r²SCAN gives Co16Zr3Lu5(211) surface (P-43m) an E_surf of 2.1 J m⁻².

r²SCAN gives Sn4InSr (Immm) a net spin moment of 0.0 Bohr magnetons per atom.

r²SCAN gives NiLi2Si (P42/mmc) a density of 3.67 g cm⁻³, a signed distance to the hull of all other phases (positive above) of 91 meV atom⁻¹, an energy of cohesion of 3.41 eV/atom and a total DOS at the Fermi energy of 0.19 per eV per atom.

r²SCAN predicts that PtNi2Co(101) surface (P4/mmm) has an E_surf of 2.3 J m⁻².

r²SCAN predicts that the (013) surface of FeNiPt (Imm2) has an E_surf of 1.9 J m⁻².

GGA-PBEsol gives the (21-31) surface of Nd3Th4N7 (R3) an E_surf of 1.5 J m⁻².

r²SCAN+rVV10 gives Ga2BiSb (I-42d) a daylight transmittance at a film thickness of 10 nm of 32 %, a −ε′/ε″ (633 nm) of 0.00, an optical reflectance for 633 nm light of 46 % and a polarization contrast in reflectance at 633 nm of 2 points.

a learned potential, on a structure that the potential relaxed and DFT didn't predicts that Au15Si4 (I-43d) has a volume of the MLFF-optimized structure without DFT optimization of 16.56 A^3/atom, a MLFF formation energy E_form of the MLFF-optimised structure without DFT re-optimisation of 0.160 eV/atom and a ΔE_MLIP vs. competing phases (MLIP-relaxed, not DFT-relaxed) of 160 meV atom⁻¹.

HSE06, on the structure from r²SCANh gives IrTa3O9 (P6322) a HSE06 electronic dielectric constant of 5.57.

r²SCAN predicts that Ba2PbBiO6 (C2/m) has a density of 8.07 g cm⁻³, a signed distance to the hull of all other phases (positive above) of 1 meV atom⁻¹, an energy of cohesion of 4.58 eV/atom and a total DOS at the Fermi energy of 0.09 per eV per atom.

r²SCAN gives the (11-20) surface of Mg4Cd2SeS5 (P3m1) an E_surf of 0.5 J m⁻².

r²SCAN gives Ga3Ag(10-14) surface (R-3m) a work function of 4.2 eV.

r²SCAN gives Al2Co4O9 (P-3c1) a bulk modulus of 272 GPa.

r²SCAN predicts that ZrY2N3(131) surface (C2/m) has a work function of 1.7 eV.

r²SCAN predicts that Ti4ZrN4 (I4/m) has a ΔHf of -1.8 eV/atom.

r²SCAN predicts that iron monostannide (P4/mmm) has a density of 8.76 g cm⁻³, a signed distance to the hull of all other phases (positive above) of 457 meV atom⁻¹, an energy of cohesion of 3.51 eV/atom and a total DOS at the Fermi energy of 0.41 per eV per atom.

r²SCAN predicts that the (010) face of karrooite (magnesium dititanate) has an E_surf of 0.9 J m⁻².

r²SCAN gives GaMgLi2 (P4/nmm) a ΔHf of -0.3 eV/atom.

In the lab, CsH (Fm-3m) shows a volume of 32.40 Å³/atom (diffraction). r²SCAN gives rock-salt CsH (Fm-3m) an atomic volume of 33 A^3/atom.

Boltzmann equation in PET-OMat, on a structure that the potential relaxed and DFT didn't predicts that MnTl3O4 (P63) (temperature: 300) has a MLIP-BTE average phonon linewidth normalized by frequency at 300 K of 9.05 %.

r²SCAN+rVV10 predicts that the (100) surface of BeAl2Se4 (I-4) has an E_surf of 0.7 J m⁻².

r²SCAN+U predicts that WVO4 (C2/m) has a ΔHf of -2.3 eV/atom.

r²SCAN predicts that Al3Li(0001) surface (R-3m) has an E_surf of 0.8 J m⁻².

r²SCAN+rVV10 predicts that InAsSe3 (P3m1) has a ΔHf of -0.4 eV/atom.

In experiments on BeO (bromellite, P63mc), the shear modulus is 162 GPa (isotropic average). In experiments on BeO (phase not stated), the Young's modulus is 345 GPa (substrate ceramic with traces of glass). r²SCAN predicts that BeO (P63mc) has a G-modulus of 167 GPa and a Young's modulus (Y) of 401 GPa.

r²SCAN, for the best-conducting or the mean polarisation gives NiLi3S8 (R-3) (remark: above a zero of ε1 at 1.11 eV that is too damped to count) a lowest plasmon energy (best-conducting or mean polarization) of 20.74 eV.

r²SCAN predicts that chalcopyrite ZnSiSb2 has a G-modulus of 35 GPa and a Young's modulus (Y) of 87 GPa.

r²SCAN gives Sm4Al2O9 (P21/c) (remark: 4f moments left out) a net spin moment of 0.0 Bohr magnetons per atom.

r²SCAN+rVV10 predicts that W2HgSe4(0001) surface (P-3m1) has an IP of 4.7 eV.

GGA-PBEsol gives LaZnGa2AlP4O (P63mc) a bulk modulus of 88 GPa.

Boltzmann equation in PET-MAD, on a structure that the potential relaxed and DFT didn't gives ZnGeN2 (I-42d) (temperature: 300) an off-diagonal fraction κOD/κL at 300 K (phonon Boltzmann transport, MLFF) of 0.56 %, a relative contribution of four-phonon processes to the scattering of heat-carrying modes at 300 K, from the Boltzmann transport equation with a machine-learned potential of 3.3 %, a phonon MFP at 50% of cumulative κL at 300 K from the Boltzmann transport equation with an MLIP of 298.5 nm, a κL along a at 300 K (MLIP, BTE) of 62.44 W/m-K, a κ_lat along the b axis at 300 K from the phonon Boltzmann equation with a machine-learned potential of 62.44 W/m-K and a lattice thermal conductivity along [001] at 300 K obtained by solving the BTE with MLIP force constants of 67.41 W/m-K.

HSE gives Be4Sb2SiTe3 (I-4m2) a computed smallest direct gap of 1.63 eV.